{"compound": "Li3Ca4NbSi4", "space_group": "P-43m", "method": "r2SCAN meta-GGA", "total magnetic moment per atom [μB per atom]": 0.00}
{"compound": "La6MgIn", "space_group": "P4/mmm", "method": "r2SCAN meta-GGA", "B0 [GPa]": 30}
{"compound": "CaAs2O6", "space_group": "P63/mcm, no. 193", "system": "wavelength: 193, thickness: 2000, diameter: 80, bias: 5, gap: HSE06, bands: semilocal", "method": "HSE06, with r²SCAN's spin-orbit correction", "calculated absorber energy bandgap (Eg) in the photodiode [eV]": 5.65}
{"compound": "AlSi2ON3", "space_group": "P63/m, no. 176", "experiment": "band gap = 6.2 eV (beta-sialon, ceramic)", "method": "HSEsol", "calculated band gap [eV]": 4.76}
{"compound": "YB2C2", "space_group": "P4/mbm, no. 127", "method": "r2SCAN meta-GGA", "phonon-limited resistivity at 300 K along the most conductive direction (r2SCAN) [μΩ cm]": 16.70, "ρ_max/ρ_min over crystal directions in r2SCAN": 1.03, "Ziman resistivity ρe-ph at T = 77 K (r²SCAN) [μΩ cm]": 1.11, "r2SCAN phonon-limited TCR at 300 K [% per K]": 0.482, "r2SCAN Drude scattering time τ at 300 K [fs]": 10.6, "ħω_p (r²SCAN) [eV]": 5.22}
{"compound": "copper monosulfide", "space_group": "F-43m, no. 216", "method": "r2SCAN meta-GGA", "lowest of the three principal plasma energies [eV]": 5.88, "ratio of the second-largest to the largest principal plasma energy": 1, "solar absorptance of a flat surface [%]": 24, "luminous transmittance in daylight (200 nm film) [%]": 1, "negative of the ratio of the real to the imaginary part of the permittivity at 555 nm": 4.66, "reflectance at 555 nm [%]": 83}
{"compound": "Y4BiTe4", "space_group": "P-3m1, no. 164", "system": "(0001) slab", "method": "r²SCAN+rVV10", "vacuum work function [eV]": 4.86}
{"compound": "Zr5Al2AsN", "space_group": "C2/c, no. 15", "system": "spin-orbit: if heavy", "method": "r2SCAN meta-GGA", "r2SCAN electron-phonon resistivity at 300 K in the lowest-resistivity direction, including any SOC correction [μΩ cm]": 82.76, "ρ_max/ρ_min over directions (r2SCAN, SOC-corrected where applicable)": 1.79, "r2SCAN Ziman electron-phonon resistivity at 77 K, SOC-corrected where applicable [μΩ cm]": 18.36, "r2SCAN phonon-limited temperature coefficient of resistivity α at 300 K with any correction for spin-orbit coupling [% per K]": 0.367, "Drude relaxation time at 300 K (r2SCAN, with any spin-orbit correction) [fs]": 7.6, "Drude plasma energy at the r2SCAN level, with any correction for the spin-orbit interaction [eV]": 2.38}
{"compound": "Heusler LuNi2Sn", "space_group": "Fm-3m", "method": "r²SCAN with the coupling to phonons", "electronic specific heat coefficient γ calculated with r2SCAN [mJ/(mol K²)]": 8.88}
{"compound": "Ca3GaO", "space_group": "Pm-3m, no. 221", "method": "r2SCAN meta-GGA", "ΔEf [eV/atom]": -1.52}
{"compound": "Sr3W2O3N4", "space_group": "Fmm2", "method": "HSE06 hybrid DFT", "calculated minimum direct band gap [eV]": 3.02}
{"compound": "KFePtO4", "space_group": "P21/m, no. 11", "method": "r²SCAN+U", "B0 [GPa]": 77}
{"compound": "Hg2TeF5", "space_group": "C2, no. 5", "system": "wavelength: 326, thickness: 10", "method": "r2SCAN meta-GGA", "a* value": 40, "CIELAB yellow-blue coordinate b*": 21, "C*ab": 45, "solar absorptance of a flat surface [%]": 59, "luminous transmittance in daylight (10 nm film) [%]": 97, "width of the photon-energy range with indefinite permittivity [eV]": 1.74}
{"compound": "Se6S2", "space_group": "Fddd, no. 70", "method": "r2SCAN meta-GGA", "B0 [GPa]": 6}
{"compound": "CdBe5Se6", "space_group": "Cm, no. 8", "method": "HSE06 hybrid DFT", "atomic volume [Å³/atom]": 18.7}
{"compound": "Co2AlRh3S8", "space_group": "R-3m, no. 166", "method": "r²SCAN+rVV10", "ΔEf [eV/atom]": -0.74}
{"compound": "Mg2PtHg", "space_group": "Fm-3m", "system": "(100) surface", "method": "r2SCAN meta-GGA", "γ_surf [J/m^2]": 0.81}
{"compound": "ordered Mg0.5Cd0.5", "space_group": "Pm-3m, no. 221", "experiment": "Mg0.5Cd0.5 (Pmma): volume = 21.31 Å³/atom (diffraction)", "method": "r2SCAN meta-GGA", "atomic volume [Å³/atom]": 20.9}
{"compound": "Al3CrO6", "space_group": "R3, no. 146", "method": "r2SCAN meta-GGA", "total magnetic moment per atom [μB per atom]": 0.00}
{"compound": "Rb3Ag", "space_group": "C2/m", "system": "spin-orbit: if heavy", "method": "r²SCAN with the coupling to phonons", "Sommerfeld constant from r2SCAN with any spin-orbit coupling correction included [mJ/(mol K²)]": 6.91}
{"compound": "ZnIn2SnO6", "space_group": "R3, no. 146", "method": "HSE06 hybrid DFT", "calculated band gap [eV]": 3.01}
{"compound": "Mg2AgIn", "space_group": "P4/mmm", "method": "r2SCAN meta-GGA", "atomic volume [Å³/atom]": 20.4}
{"compound": "Mg2AlSbN4", "space_group": "I-4, no. 82", "method": "HSE06 hybrid DFT", "calculated band gap [eV]": 3.34}
{"compound": "Mg2MnPd3Te3", "space_group": "Imm2, no. 44", "method": "r2SCAN meta-GGA", "density ρ [g/cm^3]": 6.98, "decomposition energy (negative if stable) [meV per atom]": 70, "atomization energy per atom [eV/atom]": 3.51, "density of states at the Fermi energy [per eV per atom]": 0.03}
{"compound": "Cs2SiTe3", "space_group": "C2/m", "method": "r²SCAN+rVV10", "decomposition energy (negative if stable) [meV per atom]": -5}
{"compound": "ScV4C4H", "space_group": "I4/m, no. 87", "system": "(100) slab", "method": "r2SCAN meta-GGA", "vacuum work function [eV]": 3.91}
{"compound": "FeAl(BO3)2", "space_group": "R-3, no. 148", "method": "r²SCAN+U, with HSE06's ε∞", "static k value": 10.6}
{"compound": "CuZnAuSiTe4", "space_group": "I-4, no. 82", "method": "r2SCAN meta-GGA", "atomic volume [Å³/atom]": 27.9}
{"compound": "NaInS2", "space_group": "R-3m, no. 166", "method": "r2SCAN meta-GGA", "B0 [GPa]": 53}
{"compound": "Ac2BiO2", "space_group": "Cmce", "system": "temperature: 300, bands: hse06", "method": "Boltzmann transport at a constant relaxation time (r²SCAN's bands fitted to HSE06's, with spin-orbit coupling)", "Seebeck coefficient S at 300 K and zero doping [μV K⁻¹]": 233}
{"compound": "BeGa2GeN4", "space_group": "I-42m, no. 121", "system": "temperature: 300", "method": "Boltzmann equation in r²SCAN", "directionally averaged lattice contribution to the thermal conductivity at 300 K (DFT, r2SCAN) [W/m-K]": 77.5, "lowest principal lattice thermal conductivity at 300 K from the phonon Boltzmann equation with r2SCAN force constants [W/m-K]": 74.12, "lattice thermal conductivity anisotropy ratio κ_max/κ_min at 300 K (BTE, r2SCAN)": 1.14, "mean phonon Γ/ω at 300 K (r2SCAN BTE) [%]": 0.29, "wave-like tunneling fraction of the lattice thermal conductivity at 300 K from the Boltzmann transport equation with r2SCAN [%]": 0.14}
{"compound": "BaAg2Sn2", "space_group": "I4/mmm", "system": "(103) surface", "method": "r2SCAN meta-GGA", "vacuum work function [eV]": 3.61}